Simulation summary

tetragonal AgCd2AlO4 in I-42m, No. 121 / B3LYP / net magnetic moment μ 0.00 μB per atom
rhombohedral BaNb2O3(AsO4)2 in R-3c, No. 167 / HSE06 / net magnetic moment μ 0.00 μB per atom
rhombohedral Mn3Co4Ge in R-3m, No. 166 / r2SCAN / net magnetic moment μ 1.63 μB per atom
tetragonal Cu4MnSe4 in I-42m, No. 121 / r2SCAN / net magnetic moment μ 0.35 μB per atom
monoclinic palladium diselenide in C2/c, No. 15 / r2SCAN+rVV10 / net magnetic moment μ 0.00 μB per atom
monoclinic Li5Cd7 in C2/m, No. 12 / r2SCAN / net magnetic moment μ 0.00 μB per atom
monoclinic CaLaGa3OS6 in P2_1, No. 4 / r2SCAN+rVV10 / net magnetic moment μ 0.00 μB per atom
rhombohedral Li2NiMn3O8 in R-3m, No. 166 / r2SCAN+U / net magnetic moment μ 0.50 μB per atom [measured: LiNi0.5Mn1.5O4 (cation-ordered cubic spinel, P4332): saturation moment per atom = 0.4571 μB (powder, 2 K, VSM magnetization isotherm)]
tetragonal ScTi3N4 in I4/mmm, No. 139 / r2SCAN / net magnetic moment μ 0.00 μB per atom
majindeite (Mg2Mo3O8) / r2SCAN+U / net magnetic moment μ 0.00 μB per atom
LaRhSi in P213 / r2SCAN+rVV10 / net magnetic moment μ 0.00 μB per atom
monoclinic Nb5Rh in C2/m, No. 12 / r2SCAN / net magnetic moment μ 0.00 μB per atom
Ta2PdAl3 in P63/mmc / r2SCAN / net magnetic moment μ 0.00 μB per atom
tetragonal strontium yttrium tantalate in I4/m, No. 87 / HSE06 / net magnetic moment μ 0.00 μB per atom
Ti3Nb in Fm-3m / PBEsol / net magnetic moment μ 0.00 μB per atom
monoclinic Bi2SbSe4 in C2/m, No. 12 / r2SCAN+rVV10 / net magnetic moment μ 0.00 μB per atom
orthorhombic barium bromate in Fdd2, No. 43 / r2SCAN / net magnetic moment μ 0.00 μB per atom
ZrV2Te4 in C2/m / r2SCAN+rVV10 / net magnetic moment μ 0.00 μB per atom
BaMg2O3 in Immm / r2SCAN / net magnetic moment μ 0.00 μB per atom
triclinic Ca4Ge4O11 in P1, No. 1 / r2SCAN+rVV10 / net magnetic moment μ 0.00 μB per atom
orthorhombic strontium cerate / PBEsol / net magnetic moment μ 0.00 μB per atom
zircon-type terbium arsenate / r2SCAN (remark: 4f moments left out) / net magnetic moment μ 0.00 μB per atom
two-layer pseudowollastonite (calcium metasilicate) in C2/c, No. 15 / r2SCANh / net magnetic moment μ 0.00 μB per atom
alpha-Ti2Se / r2SCAN+rVV10 / net magnetic moment μ 0.00 μB per atom
rhombohedral Ta8Ir in R-3, No. 148 / optB86b-vdW / net magnetic moment μ 0.00 μB per atom
orthorhombic LiCo3Ga4 in Pmmm, No. 47 / r2SCAN / net magnetic moment μ 0.00 μB per atom
U2V2O11 in P21/c / r2SCAN / net magnetic moment μ 0.00 μB per atom
orthorhombic AgSbSe in Pmn2_1, No. 31 / r2SCAN / net magnetic moment μ 0.00 μB per atom
monoclinic LaGaTe2 in P2_1/m, No. 11 / HSEsol / net magnetic moment μ 0.00 μB per atom
hexagonal Ca3AgAl3Ge2 in P-62m, No. 189 / r2SCAN / net magnetic moment μ 0.00 μB per atom
Pd3Se4 in C2/m / r2SCAN / net magnetic moment μ 0.00 μB per atom
monoclinic CdAlSbS in Cc, No. 9 / r2SCAN+rVV10 / net magnetic moment μ 0.00 μB per atom